Simulation summary

We ran DFT (PBEsol) on tetragonal InMnGe [P4/nmm] and found that its energy of formation is 0.01 eV/atom.

We ran DFT (PBEsol) on Y3Sb2Te [P-3m1] and found that its energy of formation is -1.31 eV/atom.

When monoclinic RnF3 [P2_1/c] is calculated with HSE06+D3, the volume is 20.4 Å³/atom.

We ran hybrid DFT (HSE06) on orthorhombic Cu2Ga4AsPSe4 [C222] and found that its calculated band gap is 1.10 eV.

When monoclinic Mg3Al2SiO8 [Cm] (-0.5% biaxial strain in the (010) plane) is calculated with HLE16 (remark: doubtful), the hole mass (harmonic mean over directions) is 3.596 m_e.

We ran DFT (PBEsol) on cubic HfFePb2O6 [Fm-3m] (remark: doubtful) and found that its energy of formation is -1.92 eV/atom.

When wolframite-type indium vanadate [P2/c] (+2.4% biaxial strain in the (001) plane, other dimensions held) is calculated with DFT (r2SCAN), the hole mass (harmonic mean over directions) is 1.387 m_e, the energy relative to the unstrained cell is 13.98 meV/atom and the mean in-plane stress, positive in tension is 8.394 GPa.

We ran MACE-MPA-0 (machine-learned potential) on orthorhombic V3NiGe2Si2 [Pmm2] and found that its bulk modulus is 137 GPa.

When Ta2WN3 [P3] is calculated with DFT (r2SCAN), the lattice constant a is 5.188 Å, the lattice constant c is 5.797 Å, the density is 14.45 g/cm³, the mean distance to the nearest neighbour is 2.064 Å, the shortest distance from N to its first shell of neighbours is 2.001 Å and the longest distance from N to its first shell of neighbours is 2.177 Å.

When Ge2TiSnO6 [Fm-3m] is calculated with DFT (PBEsol), the volume is 12.1 Å³/atom.

We ran DFT (r2SCAN) on monoclinic CsTlIn2Cl4 [P2/m] (on the lattice of RbTlIn2Cl4) and found that its bulk modulus is 25 GPa.

When trigonal ScTi3Bi2P2 [P3m1] (P3m1 order with 26% unlike pairs) is calculated with PET-OMAD-S (machine-learned potential), the volume is 19.0 Å³/atom.

When monoclinic WSn3Se8 [P2/m] is calculated with DFT (LDA) (remark: doubtful: it includes the strain energy of another functional's geometry), the energy of formation is -0.29 eV/atom.

We ran optB88-vdW on RuP [Pnma] (at 8 GPa) and found that its density of states within about 0.2 eV of the Fermi level is 0.528 states/eV per atom.

When Sr2Cr3As2O2 (I4/mmm) is measured, the ordered moment is 2.19 μB (for Cr, 4 K, neutron powder diffraction). When tetragonal Sr2Cr3As2O2 [I4/mmm] (spins ferromagnetic) is calculated with hybrid DFT (HSE06), the largest spin moment on one atom is 3.445 μB.

When tetragonal BeNa2F4 [I-42m] is calculated with DFT (PBEsol) (remark: doubtful: the cell is unstable against strain in DFT), the elastic constant C11 is 92.97 GPa, the elastic constant C12 is 18.90 GPa, the elastic constant C13 is -3.66 GPa, the elastic constant C33 is 22.42 GPa and the elastic constant C44 is -10.28 GPa.